Task: estimate the GFN1-xTB (tight binding) result for rhombohedral Bi₂Se₃ (-2% (0001) biaxial strain).
Answer: atomic volume 25.3 Å³/atom
In experiments on unstrained Bi2Se3 (R-3m), the volume is 28.38 Å³/atom (diffraction).

Task: estimate the LDA result for InGaP₂ (P3m1).
Answer: elastic stiffness c33 169.0 GPa, elastic stiffness c44 34.27 GPa, Poisson's ratio (Voigt–Reuss–Hill average) 0.272, Vickers hardness (empirical model) 6.284 GPa, aggregate compressional wave velocity VP 5.378 km/s and transverse wave speed cT in a polycrystalline solid 3.008 km/s